Simulation summary

formula & symmetry & theory & remark & result & measured \\
\hline
triclinic Li$_3$Fe$_2$TiO$_6$ & P$\bar{1}$ & hybrid DFT (HSE06) & - & calculated minimum vertical gap between the valence and conduction bands 1.75 eV & - \\
SrBiCuS3 & Cmcm & hybrid DFT (HSE06) & - & calculated minimum vertical gap between the valence and conduction bands 2.41 eV; calculated band gap with SOC 1.49 eV; calculated direct band gap with SOC 1.78 eV & - \\
tetragonal Bi$_3$O$_2$Se$_3$ & I4/mmm & GW (G₀W₀@r2SCAN) & - & calculated minimum vertical gap between the valence and conduction bands 1.04 eV; quasiparticle weight at the valence band maximum 0.76; quasiparticle renormalization factor Z at the CBM 0.78; calculated band gap with SOC 0.56 eV; calculated direct band gap with SOC 0.56 eV & - \\
triclinic C$_{28}$H$_{28}$N$_2$O$_8$ & P$\bar{1}$ & hybrid DFT (HSE06) & - & calculated minimum vertical gap between the valence and conduction bands 3.85 eV; calculated band gap with SOC 3.78 eV & - \\
rhombohedral Bi$_3$InTe$_6$ & R3m & hybrid DFT (HSE06) & - & calculated minimum vertical gap between the valence and conduction bands 0.95 eV; calculated band gap with SOC 0.00 eV & - \\
BaCu2SiSe3S & P1 & r2SCAN+rVV10 & - & calculated minimum vertical gap between the valence and conduction bands 1.37 eV & - \\
rhombohedral Na$_3$Pu$_3$SnS$_8$ & R$\bar{3}$m & hybrid DFT (HSE06) & - & calculated minimum vertical gap between the valence and conduction bands 0.71 eV & - \\
SrGa12O19 & P63/mmc & hybrid DFT (HSE06) & - & calculated minimum vertical gap between the valence and conduction bands 3.99 eV; calculated band gap with SOC 4.00 eV & - \\
monoclinic TlCaTiCl$_6$ & C2/c & hybrid DFT (HSE06) & - & calculated minimum vertical gap between the valence and conduction bands 2.65 eV; calculated band gap with SOC 2.61 eV & - \\
orthorhombic BiZnInS$_4$ & Imma & hybrid DFT (HSE06) & - & calculated minimum vertical gap between the valence and conduction bands 2.25 eV; calculated band gap with SOC 1.20 eV; calculated direct band gap with SOC 2.23 eV & - \\
monoclinic C$_{16}$H$_{14}$O$_6$Zn & P2$_1$ & r2SCAN+rVV10 & - & calculated minimum vertical gap between the valence and conduction bands 2.82 eV & - \\
monoclinic Li$_2$GeSe$_3$ & Cc & DFT (r2SCAN) & - & calculated minimum vertical gap between the valence and conduction bands 1.69 eV & - \\
triclinic Na$_2$TlMnCl$_8$ & P$\bar{1}$ & r2SCAN+U+rVV10 & - & calculated minimum vertical gap between the valence and conduction bands 1.24 eV; calculated band gap with SOC 1.21 eV & - \\
tetragonal Cs$_2$CaMgP$_2$ & P$\bar{4}$m2 & hybrid DFT (HSE06) & - & calculated minimum vertical gap between the valence and conduction bands 2.32 eV; calculated band gap with SOC 2.16 eV & - \\
orthorhombic AmBr$_2$ & Pnma & hybrid DFT (HSE06) & - & calculated minimum vertical gap between the valence and conduction bands 2.27 eV; calculated band gap with SOC 1.78 eV & - \\
orthorhombic Ca$_2$ZnCrN$_4$ & Pmn2$_1$ & hybrid DFT (HSE06) & - & calculated minimum vertical gap between the valence and conduction bands 2.14 eV; calculated band gap with SOC 1.97 eV & - \\
orthorhombic U(PO$_4$)(OH) & Cmce & r2SCAN+U & - & calculated minimum vertical gap between the valence and conduction bands 1.75 eV; calculated band gap with SOC 1.61 eV & - \\
BiSc2NbO8 & Cmmm & DFT (r2SCAN) & - & calculated minimum vertical gap between the valence and conduction bands 0.88 eV; calculated band gap with SOC 0.92 eV & - \\
MgCr2F12 & P-1 & hybrid DFT (HSE06) & - & calculated minimum vertical gap between the valence and conduction bands 2.69 eV & - \\
monoclinic Tl$_3$NdY$_2$Se$_6$ & C2/m & r2SCAN+rVV10 & 4f levels left out & calculated minimum vertical gap between the valence and conduction bands 1.92 eV; calculated band gap with SOC 1.38 eV; calculated direct band gap with SOC 1.74 eV & - \\
trigonal TlUV$_2$O$_8$ & P$\bar{3}$m1 & hybrid DFT (HSE06) & - & calculated minimum vertical gap between the valence and conduction bands 3.37 eV & - \\
rhombohedral WTeO$_6$ & R$\bar{3}$ & hybrid DFT (HSE06) & - & calculated minimum vertical gap between the valence and conduction bands 3.84 eV; calculated band gap with SOC 3.38 eV; calculated direct band gap with SOC 3.84 eV & - \\
tetragonal RbLiU$_2$Se$_5$ & I4/mcm & r2SCAN+rVV10 & - & calculated minimum vertical gap between the valence and conduction bands 0.44 eV & - \\
NaAu(IO3)4 & P1 & hybrid DFT (HSE06) & - & calculated minimum vertical gap between the valence and conduction bands 3.63 eV; calculated band gap with SOC 3.62 eV; calculated direct band gap with SOC 3.66 eV & band gap = 2.6 eV \\
BaAg2F6 & C2/c & hybrid DFT (HSE06) & - & calculated minimum vertical gap between the valence and conduction bands 3.11 eV & - \\
triclinic C$_{10}$H$_8$N$_2$OS$_2$ & P$\bar{1}$ & hybrid DFT (HSE06) & - & calculated minimum vertical gap between the valence and conduction bands 3.39 eV; calculated band gap with SOC 3.38 eV & - \\
monoclinic C$_8$H$_4$ClN$_2$OTl & P2$_1$/c & hybrid DFT (HSE06) & - & calculated minimum vertical gap between the valence and conduction bands 3.58 eV; calculated band gap with SOC 3.53 eV; calculated direct band gap with SOC 3.56 eV & - \\
cubic LiAlCr$_4$Te$_8$ & F$\bar{4}$3m & hybrid DFT (HSE06) & - & calculated minimum vertical gap between the valence and conduction bands 0.72 eV & - \\
RbBa2USe5 & Immm & hybrid DFT (HSE06) & - & calculated minimum vertical gap between the valence and conduction bands 1.60 eV & - \\
Rb4CdBr6 & R-3c & r2SCAN+rVV10 & - & calculated minimum vertical gap between the valence and conduction bands 3.89 eV & - \\
monoclinic SrLaReN$_4$ & P2$_1$/m & hybrid DFT (HSE06) & - & calculated minimum vertical gap between the valence and conduction bands 3.32 eV; calculated band gap with SOC 3.30 eV; calculated direct band gap with SOC 3.32 eV & - \\
rhombohedral Sr$_3$Bi$_2$Se$_6$ & R$\bar{3}$m & hybrid DFT (HSE06) & - & calculated minimum vertical gap between the valence and conduction bands 1.24 eV; calculated band gap with SOC 0.60 eV; calculated direct band gap with SOC 0.60 eV & - \\